Co2GeSi (P21/m, #11) by SevenNet-0 (machine-learned potential) => formation energy -0.4 eV/atom
Mg2NaO10Ta3 (P4/mmm, #123) by r2SCAN => formation energy -2.7 eV/atom
SbVSe4 (P-6m2) by PET-OMat-S (machine-learned potential) (remark: doubtful: it includes the strain energy of another functional's geometry) => formation energy -0.2 eV/atom
MoSe6Ti2 (C2/m, #12) by rev-vdW-DF2 (remark: doubtful: it includes the strain energy of another functional's geometry) => formation energy -0.9 eV/atom
NiSi (P63/mmc) by PBE => formation energy -0.4 eV/atom [lab value: NiSi (Pnma): formation enthalpy -86.3 kJ/mol, or -0.447 eV/atom]
ZnAl (Fd-3m) by PET-OMat-S (machine-learned potential) => formation energy 0.1 eV/atom
Ag2CaGeO4 (I-42m, #121) by MACE-MPA-0 (machine-learned potential) => formation energy -1.5 eV/atom
Bi2GaIn (P-4m2, #115) by PBEsol => formation energy 0.0 eV/atom
MgSe2Zn (Fd-3m, #227) by LDA => formation energy -0.8 eV/atom
AlB2-type chromium diboride (P6/mmm, #191) by SCAN (remark: doubtful: it includes the strain energy of another functional's geometry) => formation energy -0.3 eV/atom [lab value: formation enthalpy -31 kcal/mol (C32, hexagonal)]
P3TaZr2 (I4/mmm, #139) by PBEsol => formation energy -1.1 eV/atom
Ag2AuSb3 (Amm2, #38) by PBE (remark: doubtful: it includes the strain energy of another functional's geometry) => formation energy 0.2 eV/atom